Calculated properties

With DFT-r2SCAN, we obtain for Cs4IrO4 (space group C2/m) a V/N of 25 Å^3/atom.
Calculations on Al2Rb2SSe3 (space group P1) with r2SCAN+rVV10 yield a V/N of 30 Å^3/atom.
Calculations on CsLuSe2 (space group P-6m2) with r2SCAN+rVV10 yield a V/N of 30 Å^3/atom.
With DFT-HSE06, we obtain for Co2Cr7In2S16 (space group R3m) a V/N of 19 Å^3/atom.
Calculations on Be2Co3Nb3P (space group P-62m) with DFT-r2SCAN yield a V/N of 12 Å^3/atom.
With DFT-PBE, we obtain for CrKTe2 (space group P-3m1) a V/N of 30 Å^3/atom.
With DFT-PBE, we obtain for As2Co2MnNb (space group I-42d) a V/N of 15 Å^3/atom.
Calculations on CaF3Li (space group R3c) with r2SCAN+rVV10 yield a V/N of 11 Å^3/atom.
Calculations on NaSnAs (space group P63mc) with DFT-r2SCAN yield a V/N of 30 Å^3/atom.
Experiment gives BaCu2S2 (Pnma) a volume of 19.67 Å³/atom (diffraction). With HSEsol, we obtain for BaCu2S2 (space group Pnma) a V/N of 19 Å^3/atom.
Calculations on HMnO5S (space group C2/c) with DFT-PBE yield a V/N of 12 Å^3/atom.
With DFT-r2SCAN, we obtain for AlB2-type NbB2 (space group P6/mmm) a V/N of 9 Å^3/atom.
Experiment gives RbBF4 (Pnma) a volume of 15.61 Å³/atom (diffraction). Calculations on rubidium fluoroborate (RbBF4) (space group I-42m) with r2SCAN+rVV10 yield a V/N of 17 Å^3/atom.
Calculations on C2Co2Sc (space group P-3m1) with DFT-r2SCAN yield a V/N of 10 Å^3/atom.
Calculations on CoF2·2H2O (space group C2/m) with r2SCAN+rVV10 yield a V/N of 8 Å^3/atom.
With DFT-r2SCAN, we obtain for BaLa2S4 (space group I-42d) a V/N of 26 Å^3/atom.
Experimentally, CdCl2 (R-3m) has a volume of 24.94 Å³/atom (diffraction). With HSEsol, we obtain for cadmium dichloride (CdCl2) (space group P-3m1) a V/N of 26 Å^3/atom.
Calculations on Co2O2(SO4)·3H2O (space group Cc) with r2SCAN+rVV10 yield a V/N of 8 Å^3/atom.
Calculations on F6Na2Ru (space group P-31m) with DFT-r2SCAN yield a V/N of 13 Å^3/atom.
Calculations on Al4Ni3Sc4Si4 (space group I4/mmm) with DFT-PBE yield a V/N of 16 Å^3/atom.
With DFT-PBE, we obtain for HfNNi (space group P4/nmm) a V/N of 12 Å^3/atom.
In the lab, CrCl2 (Pnnm) shows a volume of 22.88 Å³/atom (diffraction). With r2SCAN+U+rVV10, we obtain for chromium dichloride (CrCl2) (space group Pnnm) a V/N of 22 Å^3/atom.
With r2SCAN+rVV10, we obtain for MnS4V2 (space group Fdd2) a V/N of 17 Å^3/atom.
With DFT-HSE06, we obtain for Cs3N5O4 (space group Imm2) a V/N of 26 Å^3/atom.